Computed values

Compound; Space group; Case; Theory; Remark; Result; expt.
CdZn3O4; P3m1; +1.5% biaxial strain in the (0001) plane; GGA-PBEsol; -; volume 13.0 Å³ per atom; -
tetragonal cobalt disilicide; I4/mmm; -; GFN1-xTB (tight binding); -; volume 12.9 Å³ per atom; CoSi2 (Fm-3m): volume = 12.87 Å³/atom (diffraction)
tetragonal zirconium germanate; I-4m2; -; LDA; doubtful; hole mass (harmonic mean over directions) 5.190 m_e; -
spinel cadmium chromium sulfide; Fd-3m; ferromagnetic (001) sheets with alternating magnetization; GGA-PBE; -; "density 4.201 g/cm³; mean distance to the nearest neighbour 2.434 Å"; CdCr2S4 (spinel, Fd-3m): density = 4.23 g/cm³
2H-aluminum nitride; -; +1% [1-100] uniaxial strain, lateral dimensions fixed; r²SCAN; -; calculated smallest direct gap 4.787 eV; unstrained AlN (hexagonal, P63mc): band gap = 6.0 eV
orthorhombic MgPb intermetallic; Pmma; -; r²SCAN; doubtful; density of states within about 0.2 eV of the Fermi level 0.377 states/eV per atom; -
trigonal Ti4V2CN; P-3m1; -; LDA; -; volume 12.3 Å³ per atom; -
hexagonal dipotassium disulfide; P-62m; -; GGA-PBE; -; volume 31.5 Å³ per atom; -